According to TPSS, AgIn2Sn2 (Fmm2) has a volume of 24.5 Å³ per atom.
According to PET-OMat-S (machine-learned potential), AlB5N6 (R32) (remark: doubtful: it includes the strain energy of another functional's geometry) has a formation energy of -1.11 eV per atom.
At the PET-MAD-S 1.6 (machine-learned potential) level, WMo (Cmmm) (+3% shear strain between [100] and [001]) shows an energy relative to the unstrained cell of 4.737 meV/atom and a shear stress of 3.183 GPa.
At the LDA level, InVN2Cl2 (Cm) (-1% biaxial strain in the (100) plane) shows a calculated band gap of 1.21 eV.
At the WC level, body-centered cubic Mo shows a density of states within about 0.2 eV of the Fermi level of 0.623 states/eV per atom and a mean Fermi velocity of 7.968 10⁵ m/s.
According to r2SCAN+D3(BJ), Cu2InAlO4 (P-3m1) has a formation energy of -1.70 eV per atom.
At the MACE-MPA-0 (machine-learned potential) level, TiSi3O8 (Pmm2) shows a volume of 8.7 Å³ per atom.
According to SevenNet-0 (machine-learned potential), HgI (Fm-3m) (remark: doubtful: it includes the strain energy of another functional's geometry) has an energy relative to the I4/mmm structure of 217.0 meV/atom.
At the WC level, Cs2TiBr3I3 (R3m) shows a volume of 37.1 Å³ per atom.
At the PBE level, NaLaZr2O6 (I-42m) (-1.5% biaxial strain in the (001) plane) shows a lattice constant a of 5.649 Å, a lattice constant c of 8.471 Å, a density of 5.410 g/cm³, a mean distance to the nearest neighbour of 2.184 Å, a shortest distance from Na to its first shell of neighbours of 2.682 Å and a longest distance from Na to its first shell of neighbours of 2.824 Å.
According to PET-OMat-S (machine-learned potential), Ag2CoAl (P3m1) has a shear modulus (Hill average) of 35.38 GPa, a Young's modulus (Hill average) of 95.30 GPa, an elastic constant C11 of 152.6 GPa, an elastic constant C12 of 88.83 GPa, an elastic constant C13 of 68.79 GPa and an elastic constant C33 of 175.1 GPa.
At the PBEsol level, Cu3Au-type PdAu3 shows a mean Fermi velocity of 8.398 10⁵ m/s.
According to PBE, EuCdSTe (R3m) has a formation energy of -1.10 eV per atom.
At the PBE+D3 level, MgCdZnO3 (P3m1) (+3% uniaxial strain along [0001]) shows an energy relative to the unstrained cell of 5.694 meV/atom and a uniaxial stress, positive in tension of 4.810 GPa.
According to PET-MAD-S 1.6 (machine-learned potential), TaNb7N8 (Fmm2) (-3% uniaxial strain along [001]) has a volume of 10.7 Å³ per atom.
According to revPBE, 4H-SiC has a volume of 10.7 Å³ per atom. Experimentally, SiC (24-layer polytype, R3m) has a volume of 10.37 Å³/atom (diffraction).
At the PET-MAD-S 1.6 (machine-learned potential) level, WO3 (Pm-3m) (-1.5% uniaxial strain along [111]) shows a volume of 13.6 Å³ per atom. In experiments on unstrained WO3 (P21/c), the volume is 13.22 Å³/atom (diffraction).
According to HSE06, an isolated sheet of Hf3S4Se2 has a calculated band gap of 1.56 eV.
According to PBE, MnCoFe6 (Pmm2) (at 8 GPa) has a volume of 10.0 Å³ per atom.
At the PBE level, Mg3PAs (Cmme) (-1% biaxial strain in the (100) plane) shows a longest distance from As to its first shell of neighbours of 2.689 Å and a strain normal to the (100) plane of 0.577 %.
According to r2SCAN, TaVW2 (P2/m) (remark: doubtful: it includes the strain energy of another functional's geometry) has a formation energy of -0.05 eV per atom.
At the r2SCAN level, Cs6TiCrO7 (Pc) shows a magnetic moment of 0.13 μB per atom.
At the PBE level, HfTiO4 (I4_1md) (remark: doubtful) shows an electron effective mass of 1.39 electron masses.
At the PBE level, LaLuS3 (P2_1/m) shows a formation energy of -2.03 eV per atom.
At the r2SCAN level, V2Mo2Ge3Si5 (Amm2) shows a density of states within about 0.4 eV of the Fermi level of 0.338 states/eV per atom.
According to LDA, Y3Sc3GaN7 (R3m) has a volume of 12.0 Å³ per atom.
At the RPBE level, Cs3Rb5O4 (Cm) (Cm order with 58% unlike pairs) shows a calculated band gap of 0.65 eV.
At the PBEsol level, ScCdInO4 (R3m) (+2.4% biaxial strain in the (0001) plane, other dimensions held) shows an energy relative to the unstrained cell of 15.34 meV/atom and a mean in-plane stress, positive in tension of 7.420 GPa.
At the PBEsol level, NbH (I4/mmm) (remark: without LO-TO splitting) shows a highest zone-center phonon of 1728 cm⁻¹.
According to PBEsol, an isolated sheet of Sc2BiSbSe4Te2 (-1% biaxial strain in its plane) (remark: doubtful) has an electron affinity of 3.26 eV.
According to revTPSS, MnPC (Pmm2) (remark: doubtful: it includes the strain energy of another functional's geometry) has a formation energy of 0.49 eV per atom.
According to GFN1-xTB (tight binding), delta′-Ti2N (I4_1/amd) (-0.75% biaxial strain in the (001) plane) has an energy relative to the unstrained cell of 0.780 meV/atom and a mean in-plane stress, positive in tension of -1.685 GPa.